First-principles data

Q: What does r2SCAN give for a (100)-cut slab of AlGe₂SnY₂ (thickness ≈ 10 Å, indices referred to the ordered cell, Lu substituted for the outermost Y) (remark: doubtful)?
A: The average DOS within approximately ±0.2 eV of the Fermi level is 0.514 states/eV per atom.

Task: estimate the HSE06@PBE result for the AlGeHSr(11-20) surface (P3m1, no. 156) (8.5 Å thick film).
Answer: ionization potential (IP) 4.19 eV

Task: estimate the PBE result for the (110) surface of LuScP2 (P4/mmm) (10.9 Å film).
Answer: ionization potential (IP) 4.23 eV

Task: estimate the LDA result for CdNiO₂ (P3m1, no. 156).
Answer: atomic volume 12.7 Å³ per atom

Q: What does PBEsol give for Al₃GePt₄ (R3, no. 146)?
A: The average DOS within approximately ±0.4 eV of the Fermi level is 0.239 states/eV per atom.

Q: What does HSE06 give for an atomically thin sheet of GaS (R-3m, no. 166) (1 layer thick)?
A: The calculated Eg is 3.49 eV.
Experiment gives GaS (3-layer polytype, R-3m) a band gap of 2.55 eV (film, room-temperature photoluminescence).

Q: What does r2SCAN give for the (100) surface of NaAlSi (P4/nmm) (6.1 Å film)?
A: The average DOS within approximately ±0.2 eV of the Fermi level is 0.260 states/eV per atom.

Task: estimate the LDA (VWN) result for C₄CrTi₂W (R-3m, no. 166).
Answer: average DOS within approximately ±0.4 eV of the Fermi level 0.489 states/eV per atom

Task: estimate the PBE result for an atomically thin sheet of BN.
Answer: a-axis lattice constant 2.513 Å and thickness between the outermost atoms 0.000 Å

Q: What does PBE give for AsGaInN (R3m, no. 160)?
A: The atomic volume is 19.7 Å³ per atom.

Q: What does PBE give for the CoMnTiV(110) surface (P4mm, no. 99) (4.1 Å thick film) (remark: doubtful)?
A: The calculated Eg is 0.00 eV.

Task: estimate the GFN1-xTB (tight binding) result for Ge3C2 (Cm).
Answer: atomic volume 14.8 Å³ per atom

Task: estimate the PBEsol result for the P_Ge defect (site 1 of 5) in Ge₅SiSn₂ (P3m1, no. 156) (20% P-doped).
Answer: average DOS within approximately ±0.4 eV of the Fermi level 0.343 states/eV per atom

Task: estimate the PBEsol result for the half-Heusler LuNiSb(110) surface (8.7 Å thick film).
Answer: work function Φ 3.69 eV

Q: What does PW91 give for the GeSiW(110) surface (I4mm, no. 107) (6.9 Å thick film)?
A: The average DOS within approximately ±0.2 eV of the Fermi level is 0.623 states/eV per atom.

Task: estimate the PW91 result for the AlAu₂Mn(110) surface (Fm-3m, no. 225) (6.8 Å thick film).
Answer: average DOS within approximately ±0.2 eV of the Fermi level 0.487 states/eV per atom, spin polarization ratio near the Fermi energy -16.99 % and largest on-site spin moment 4.365 μ_B

Q: What does PBE give for the cubic Na₃SbSe₄(001) surface (18.5 Å thick film)?
A: The ionization potential (IP) is 5.62 eV.

Task: estimate the MACE-MPA-0 (machine-learned potential) result for the Fe_Pd defect in CuLiPd₂ (Fm-3m, no. 225) (substituted fraction x = 1/16).
Answer: substitution energy E_sub 1.10 eV

Task: estimate the LAK result for the Sn_Mo defect in MoN₂W (Pmm2, no. 25) (substituted fraction x = 1/8) (remark: doubtful: it includes the strain energy of another functional's geometry).
Answer: substitution energy E_sub 3.18 eV

Q: What does PBE give for W substituting for Sc in rock-salt ScN (Fm-3m) (1 in 16)?
A: The substitution energy E_sub is 2.78 eV.

Q: What does PBE give for the neutral Siᵢ defect in CGeSiSn (P3m1, no. 156) (32-atom simulation cell, with respect to the elemental phases) (remark: doubtful: it includes the strain energy of another functional's geometry)?
A: The formation enthalpy is 3.90 eV.

Q: What does PBE give for the NbO₆Sr₂Ti(100) surface (I4/m, no. 87) (5.6 Å thick film)?
A: The work function Φ is 2.86 eV.

Q: What does PBE0 give for Ga₄SSe₃ (P3m1, no. 156)?
A: The calculated largest gap near EF is 2.537 eV and the calculated E_LUMO − E_HOMO is 2.537 eV.

Task: estimate the optB86b-vdW result for Pb substituting for Li in LiCl (R-3m) (under +1% of biaxial strain in the (111) plane, 1 in 16).
Answer: total magnetic moment per cell 1 μ_B and largest on-site spin moment 0.433 μ_B